First-principles data

According to MACE-MPA-0 (machine-learned potential), Fe2CoPdNi2 (C2/m) has a volume of 12 Å³/atom.

At the PET-OMat-S+D3(BJ) (machine-learned potential) level, HfSe2 (C2/m) shows a volume of 25 Å³/atom.

At the DFT-PBEsol level, Cd₈O₁₆Ti₃Zr (P2) shows a volume of 13 Å³/atom.

According to DFT-PBEsol, Ba8SnGe3P8 (P1) has a volume of 29 Å³/atom.

According to r2SCAN+rVV10, NiAgIn2 (Imm2) has a volume of 18 Å³/atom.

At the DFT (r2SCAN) level, KCNS (Pbcm) shows a volume of 21 Å³/atom. When it is measured, the volume is 20.93 Å³/atom (diffraction).

According to hybrid DFT (HSE06), Al₂Cu₂InSc₂Sn (Cmmm) has a volume of 18 Å³/atom.

According to DFT-PBEsol, InPS₂Se₂ (C2) has a volume of 26 Å³/atom.

According to SevenNet-l3i5 (machine-learned potential), COV₂ (Cmcm) has a volume of 10 Å³/atom.

According to DFT (r2SCAN), Ti3NbAl6Pt6 (Pmm2) has a volume of 15 Å³/atom.

At the PET-OMat-S (machine-learned potential) level, HfZr2MoC4 (C2/m) shows a volume of 12 Å³/atom.

At the hybrid DFT (HSE06) level, ordered Mg₀.₄Zn₀.₆S (Imm2) shows a volume of 21 Å³/atom.

According to DFT-PBEsol, BeMgSe₂ (Cm) has a volume of 21 Å³/atom.

According to GFN1-xTB (tight binding), NbPtS₄ (P2/m) has a volume of 16 Å³/atom.

According to MEAM (force field), Pd₅V₂ (C2/c) has a volume of 15 Å³/atom.

According to DFT (r2SCAN), AsGa₂In₃Sb₄ (Imm2) has a volume of 31 Å³/atom.